Formula	Symmetry	System	Theory	V/N [Å^3/atom]	experiment
O4 Rb4 Ti1	P-1	-	r2SCANh	21.3	-
vanadium(IV) oxide	P21/c	-	hybrid DFT (HSE06)	11.0	volume 9.79 Å³/atom (diffraction)
Ge3 O7 Zn1	P-1	-	DFT (r2SCAN)	9.6	-
Mg17Zn12	I-43m	-	DFT (r2SCAN)	18.2	-
Cr2Te4O11	P21/c	-	DFT (r2SCAN)	15.1	volume 14.93 Å³/atom (diffraction)
Bi1 La3 O6	R-3	-	HSEsol	17.6	-
Pt2AgCd	R-3m	-	r2SCAN+rVV10	16.3	-
Ag7 Cd1 Ga7 S12 Te4 Zn1	P1	no spin	DFT (r2SCAN)	23.7	-